Calculated properties

With SevenNet-0 (machine-learned potential), we obtain for orthorhombic V2Ag3Au5 in Amm2, #38 (remark: doubtful: it relaxed to a cell whose proportions differ from the given one's by over 8%) a mean atomic volume of 17 A^3/atom.
Calculations on Ta5Pt in Cmmm with PET-OMAD-S (machine-learned potential) yield a mean atomic volume of 17 A^3/atom.
Calculations on 1T-palladium diselenide (-1% strain applied along the [0001] axis) with GGA-PBEsol yield a mean atomic volume of 19 A^3/atom. In the lab, unstrained PdSe2 (Pbca) shows a volume of 21.20 Å³/atom (diffraction).
With MACE-MPA-0 (machine-learned potential), we obtain for monoclinic Mg2Zn4SSe2Te3 in Pm, #6 a mean atomic volume of 27 A^3/atom.
With r²SCAN+D3(BJ), we obtain for monoclinic bismuth telluride (Bi2Te3) in Cm, #8 a mean atomic volume of 35 A^3/atom. In experiments on Bi2Te3 (R-3m), the volume is 33.87 Å³/atom (diffraction).
Calculations on β-zinc pyrophosphate with SCAN+rVV10 yield a mean atomic volume of 11 A^3/atom. In experiments on Zn2P2O7 (C2/c), the volume is 10.96 Å³/atom (diffraction).
With PET-OMat-S (machine-learned potential), we obtain for rhombohedral Co3PdSi4 in R3, #146 a mean atomic volume of 12 A^3/atom.
Calculations on rhombohedral Cd2SSe in R3m, #160 with GGA-PBEsol yield a mean atomic volume of 26 A^3/atom.
Calculations on AgInAl3 in I4mm with HSE yield a mean atomic volume of 20 A^3/atom.
Calculations on barium monoferrite (BaFe2S4) with r²SCAN yield a mean atomic volume of 23 A^3/atom.
Calculations on Tl4H4TeSe3 in P1 with HSE06+D3 yield a mean atomic volume of 27 A^3/atom.
With HISS, we obtain for monoclinic AlScN2 in C2/m, #12 a mean atomic volume of 10 A^3/atom.
Calculations on Ru2NiGa3 in P4/mmm with OFR2 yield a mean atomic volume of 13 A^3/atom.
Calculations on tetragonal Ni7Al in I4/mmm, #139 (-1.5% (100) biaxial strain) with GGA-PBEsol yield a mean atomic volume of 10 A^3/atom.
With rev-vdW-DF2+U, we obtain for tetragonal YAsV2O8 in I-4m2, #119 a mean atomic volume of 13 A^3/atom.
With r²SCAN+SOC, we obtain for NiAs-type scandium monotelluride in P6_3/mmc, #194 (+1.5% strain applied along the [11-20] axis) a mean atomic volume of 26 A^3/atom.
Calculations on NaCl-type barium oxide (+1% (001) biaxial strain) with LDA yield a mean atomic volume of 21 A^3/atom.
With r²SCAN, we obtain for cubic Au2Sb in Fm-3m, #225 a mean atomic volume of 23 A^3/atom.
Calculations on rhombohedral WCo3Si4 in R3, #146 with r²SCAN yield a mean atomic volume of 12 A^3/atom.
Calculations on trigonal CaBe2As2 in P-3m1, #164 with r²SCAN yield a mean atomic volume of 18 A^3/atom.
With LDA, we obtain for trigonal TiMo3S5Te3 in P3m1, #156 a mean atomic volume of 20 A^3/atom.
Calculations on monoclinic PbSn2ZnSe3S in Cm, #8 with GGA-PBEsol yield a mean atomic volume of 26 A^3/atom.
With GGA-PBEsol, we obtain for hexagonal HfNbAsP in P-6m2, #187 a mean atomic volume of 17 A^3/atom.
With GGA-PBEsol, we obtain for cubic Ti2CoIn in F-43m, #216 a mean atomic volume of 15 A^3/atom.
With optPBE-vdW, we obtain for RuIn3 in P42/mnm a mean atomic volume of 23 A^3/atom.
Calculations on orthorhombic LaCePt2In6 in Amm2, #38 with MACE-MPA-0 (machine-learned potential) yield a mean atomic volume of 25 A^3/atom.
With GGA-PBEsol, we obtain for tetragonal P3O4Br in P4/mmm, #123 a mean atomic volume of 12 A^3/atom.
Calculations on trigonal BaAlSb2O8 in P-3m1, #164 with SCAN+rVV10 yield a mean atomic volume of 16 A^3/atom.
Calculations on palmierite-type Ba3Nb2O8 with r²SCAN+D3(BJ)-ATM yield a mean atomic volume of 17 A^3/atom. Measurements on Ba3Nb2O8 (R-3m) find a volume of 17.29 Å³/atom (diffraction).
With GGA-PBEsol, we obtain for IrN2 in P21/c (+1.2% uniaxial strain along [010]) a mean atomic volume of 9 A^3/atom.
Calculations on hexagonal Sc3PdAl3Si2 in P-62m, #189 with r²SCAN yield a mean atomic volume of 17 A^3/atom.
With r²SCAN+SOC, we obtain for tetragonal YTiSi in P4/nmm, #129 a mean atomic volume of 21 A^3/atom.